At the DFT-PBEsol level, In<sub>2</sub>Ga<sub>2</sub>AlSb<sub>5</sub> in I-4m2, #119 (remark: doubtful: it relaxed to a cell whose proportions differ from the given one's by over 8%) shows an average volume per atom of 31 Å3/atom.
At the PET-OMat-S (machine-learned potential) level, LaNiSb in P6<sub>3</sub>/mmc, #194 (+2.4% (10-10) biaxial strain) shows an average volume per atom of 24 Å3/atom.
According to MACE-MPA-0 (machine-learned potential), Pt2AuAl in P4/mmm has an average volume per atom of 16 Å3/atom.
At the DFT-PBEsol level, Zr2Si3C5 in I-4m2 shows an average volume per atom of 12 Å3/atom.
As measured, unstrained ZnSe (F-43m) has a volume of 22.55 Å³/atom (diffraction). According to Stillinger-Weber (force field), ZnSe in R3m (+1% biaxial strain in the (0001) plane) has an average volume per atom of 23 Å3/atom.
At the DFT-PBEsol level, CsGeTaS<sub>5</sub> in P-1, #2 (+2.4% (001) biaxial strain) shows an average volume per atom of 27 Å3/atom.
According to DFT-PBEsol, Sc<sub>8</sub>AlInBi<sub>2</sub>N<sub>4</sub> in Imm2, #44 (+3% (001) biaxial strain) has an average volume per atom of 18 Å3/atom.
According to DFT-PBEsol, Al<sub>5</sub>GaN<sub>5</sub>As in P1, #1 (+2.4% (001) biaxial strain) has an average volume per atom of 13 Å3/atom.